DFT results

According to HSE06@PBE, the (11-20) surface of SnGe2Se2Te in P3m1 (4.2 Å film) has a calculated direct gap Eg,dir of 1.695 eV.

At the PBE0@PBE level, an isolated sheet of MoO3-II in P2_1/m, No. 11 (1 layer) shows a calculated direct gap Eg,dir of 4.829 eV. In the lab, MoO3 (orthorhombic alpha-MoO3, Pnma) shows a smallest direct gap of 3.2 eV (nanostructure, diffuse reflectance spectroscopy).

At the HSE06@PBE level, the (11-20) surface of InAlSb2 in P3m1 (6.7 Å film) shows a calculated direct gap Eg,dir of 1.475 eV.

According to HSE06@PBE, the (11-20) surface of w-BN in P63mc (10.2 Å film) has a calculated direct gap Eg,dir of 5.801 eV. Experimentally, BN (hexagonal (layered), P63/mmc) has a smallest direct gap of 6.42 eV (film, 300 K, photocurrent excitation spectroscopy).

According to PBE+D3, the (100) surface of Te5Se in P2 (17.4 Å film) has a calculated direct gap Eg,dir of 0.645 eV.

At the HSE06 level, the (010) surface of LaYSc2O6 in Cm, No. 8 (5.2 Å film) shows a calculated direct gap Eg,dir of 4.014 eV.

According to GGA-PBEsol, the (10-10) surface of SnSiGe2 in P6_3mc, No. 186 (7.1 Å film, hydrogen-capped) has a calculated direct gap Eg,dir of 0.687 eV.

At the GGA-PBE level, the (100) surface of WTiO4 in Imm2, No. 44 (4.0 Å film) shows a calculated direct gap Eg,dir of 0.566 eV.

According to r²SCAN, NaLaOSe in R3m, No. 160 has a calculated direct gap Eg,dir of 2.575 eV.

According to PW91, the (11-20) surface of LaYO3 in P3m1, No. 156 (5.7 Å film) has a calculated direct gap Eg,dir of 3.311 eV.

At the rev-vdW-DF2 level, an isolated sheet of Ge2Bi2Se5 in P-3m1, No. 164 (1 layer) shows a calculated direct gap Eg,dir of 0.831 eV.

At the HSE06@PBE level, 3R-AgInO2 shows a calculated direct gap Eg,dir of 2.528 eV. In experiments on AgInO2 (R-3m), the smallest direct gap is 3.0 eV (3-layer polytype, powder, diffuse reflectance).

At the WC level, keatite (SiO2) shows a calculated direct gap Eg,dir of 5.809 eV. As measured, SiO2 (P42/mnm) has an optical gap of 8.75 eV (single crystal, 290 K, optical absorption threshold).

According to PBE+D3(BJ), an isolated sheet of Sb4SSeTe4 in Cm, No. 8 (1 layer) has a calculated direct gap Eg,dir of 0.886 eV.

According to HSE06@PBE, the (110) surface of cubic AlSb (13.1 Å film) has a calculated direct gap Eg,dir of 1.808 eV. In the lab, bulk AlSb (F-43m) shows a smallest direct gap of 2.3 eV.

According to HSE06@PBE, the (11-20) surface of Mg3ZnO4 in P3m1, No. 156 (6.6 Å film) has a calculated direct gap Eg,dir of 4.043 eV.

According to HSEsol, the (100) surface of anatase TiO2 in I4_1/amd, No. 141 (7.5 Å film) has a calculated direct gap Eg,dir of 4.306 eV. Experiment gives bulk TiO2 (anatase, I41/amd) a smallest direct gap of 3.5 eV.

According to HSE06@PBE, orthorhombic PbF2 has a calculated direct gap Eg,dir of 5.836 eV. In experiments on PbF2 (cubic, Fm-3m), the band gap is 5.0 eV.

At the WC level, the (001) surface of AlPO4 in P2_1, No. 4 (4.5 Å film) shows a calculated direct gap Eg,dir of 5.516 eV.

At the PBE+D3(BJ) level, the (111) surface of antifluorite Li2O (13.2 Å film) shows a calculated direct gap Eg,dir of 2.921 eV.

According to HSE06@PBE, the (001) surface of GeSiO4 in P2_1/c, No. 14 (9.4 Å film) has a calculated direct gap Eg,dir of 4.442 eV.

At the PBE0@PBE level, Cd4HgTe5 in I-4, No. 82 shows a calculated direct gap Eg,dir of 1.769 eV. In the lab, Cd4HgTe5 (alloy, F-43m) shows a band gap of 1.05 eV (300 K, optical transmission).

According to PBE+D3(BJ), an isolated sheet of TaNbMo2O11 in R3m, No. 160 (2 layers) has a calculated direct gap Eg,dir of 2.345 eV.

At the r²SCAN+D4 level, the (10-10) surface of 2H-SiC in P63mc (13.3 Å film, hydrogen-capped) shows a calculated direct gap Eg,dir of 3.418 eV. As measured, bulk SiC (cubic, F-43m) has a smallest direct gap of 6.0 eV (300 K).